Computed values

W2Ir3RhAl2 (I4mm)
functional: hybrid DFT (HSE06)
calculated band gap: 0.00 eV

RuSeTe (P213), (001) surface, 9.2 Å film
functional: MS0
calculated band gap: 0.79 eV

CdSr2As2 (No. 36), (100)-oriented surface, 6.6 Å film
functional: HLE16
calculated band gap: 1.05 eV

Li2O (Pnma)
functional: hybrid DFT (HSE06)
calculated band gap: 7.51 eV
expt.: Li2O (Fm-3m): band gap = 8.0 eV

AlInO3 (No. 161)
functional: DFT-PBEsol
calculated band gap: 2.43 eV

CoRh2, (0001) film, about 13 Å thick ({111} on the underlying cubic axes), with Ir for the outermost Rh
functional: PBEsol+DMFT
calculated band gap: 0.00 eV

WB2 (No. 166), (11-20)-oriented surface, 9.0 Å film
functional: hybrid DFT (HSE06)
calculated band gap: 0.00 eV
expt.: bulk WB2 (P63/mmc): band gap = 0 eV (metallic, no gap)

In6AlGa3P4As6 (Pm)
functional: DFT (r2SCAN)
calculated band gap: 0.44 eV

Co2GdB2 (No. 139)
functional: hybrid DFT (HSE06)
calculated band gap: 0.00 eV

UO2F2 (No. 166), sheet, 3 layers
functional: DFT (r2SCAN)
calculated band gap: 2.74 eV

Ca2RbCl5 (No. 71), (100)-oriented surface, 4.2 Å film
functional: HSE12
calculated band gap: 6.30 eV

Zn2C2P3N (No. 9)
functional: hybrid DFT (HSE06)
calculated band gap: 1.73 eV

Au2SnBi (Pmmn), (001) surface, 7.8 Å film
functional: hybrid DFT (HSE06)
calculated band gap: 0.00 eV

Al3Co (No. 164)
functional: hybrid DFT (HSE06)
calculated band gap: 0.00 eV

Sr2AsI (R-3m), (11-20) surface, 4.6 Å film
functional: PBEsol+D3
calculated band gap: 1.69 eV

Hf4AlP (I422), (100) surface, 16.3 Å film
functional: hybrid DFT (HSE06)
calculated band gap: 0.00 eV